Cu4Sc3Ti (space group P4/mmm, no. 123) | r2SCAN meta-GGA | theoretical E_gap: 0.00 eV
La3O6Sc (space group R-3, no. 148) | DD-RSH-CAM | theoretical E_gap: 6.94 eV
rock salt sodium chloride, +1.6% biaxial strain in the (110) plane | r2SCAN meta-GGA | theoretical E_gap: 5.90 eV [measured: unstrained NaCl (NaCl type, Fm-3m): band gap = 8.5 eV]
Hf5TiFe4Ni2 (space group I4/mmm) | r2SCAN meta-GGA | theoretical E_gap: 0.00 eV
B4MnW (space group Immm, no. 71) | r2SCAN meta-GGA | theoretical E_gap: 0.00 eV
CdKP (space group P4/nmm, no. 129) | DFT (PBEsol) | theoretical E_gap: 0.58 eV
ordered In0.5Ga0.5At3 (space group C2, no. 5) | r2SCAN+D3(BJ) | theoretical E_gap: 0.95 eV
ZnGePAs (space group Cm) | HSE06 hybrid DFT | theoretical E_gap: 0.00 eV
Mg2ScZn (space group F-43m, no. 216) | HSE06 hybrid DFT | theoretical E_gap: 0.00 eV
AlBr2Cl (space group P1, no. 1) | vdW-DF3-opt1 | theoretical E_gap: 3.70 eV
AsGaIn5P3Sb2 (space group P1, no. 1) | DFT (PBEsol) | theoretical E_gap: 0.00 eV
Hf4GaPb (space group I422) | DFT (PBEsol) | theoretical E_gap: 0.00 eV
BaBi2O4 (space group C2/m, no. 12) | RS-DDH | theoretical E_gap: 4.23 eV
AlGa2LaMg (space group I-4m2, no. 119) | r2SCAN+D3(BJ) | theoretical E_gap: 0.00 eV
GePb2Te3 (space group P-3m1, no. 164) | optB88-vdW | theoretical E_gap: 0.73 eV
NNbTi (space group P4/nmm, no. 129) | HISS | theoretical E_gap: 0.00 eV
ordered Si0.125Ge0.875 (space group R3, no. 146) | HSE06 hybrid DFT | theoretical E_gap: 0.00 eV
Ga3Si4Zn (space group Imm2, no. 44) | HSEsol | theoretical E_gap: 0.00 eV
Ag2CuSn (space group P2/m), on the lattice of Ag2CuAl | HISS | theoretical E_gap: 0.00 eV
BiGa2LaO6 (space group Imm2, no. 44), on the lattice of LaBiAl2O6 | r2SCAN meta-GGA | theoretical E_gap: 3.39 eV
ruthenium monoboride (space group P6_3/mmc, no. 194) | AM05 | theoretical E_gap: 0.00 eV
Cd4Hg2STe5 (space group P3m1, no. 156), -2% biaxial strain in the (0001) plane | r2SCAN meta-GGA | theoretical E_gap: 0.00 eV
Ru4Ti3W (space group Pmmm, no. 47) | DFT (PBEsol) | theoretical E_gap: 0.00 eV
ordered Mg0.2Zn0.8 (space group I4/m, no. 87) | DFT (PBEsol) | theoretical E_gap: 0.00 eV
AlNNb2 (space group R-3m, no. 166) | HSE06 hybrid DFT | theoretical E_gap: 0.00 eV
AuCl2K (space group C2/m, no. 12) | HSE06 hybrid DFT | theoretical E_gap: 5.05 eV
GeNiPt2 (space group Fmmm, no. 69) | HSE06 hybrid DFT | theoretical E_gap: 0.00 eV
aluminum monosulfide (space group R-3m, no. 166) | r2SCANh | theoretical E_gap: 2.20 eV
ordered Mg0.4Cd0.6Te (space group R3m, no. 160) | HLE17 | theoretical E_gap: 1.84 eV [measured: Mg0.4Cd0.6Te (alloy, F-43m): band gap = 2.35 eV (film, 5 K)]
As2CaMg2 (space group P-3m1, no. 164), on the lattice of CaMg2P2 | GLLB-SC | theoretical E_gap: 2.52 eV
löllingite (iron diarsenide) | HSE06 hybrid DFT (remark: doubtful: the k-points may have missed a band edge, or a crossing of bands) | theoretical E_gap: 1.29 eV [measured: band gap = 0.2 eV (marcasite)]
AsHf (space group R3m, no. 160) | HSE06 hybrid DFT | theoretical E_gap: 0.00 eV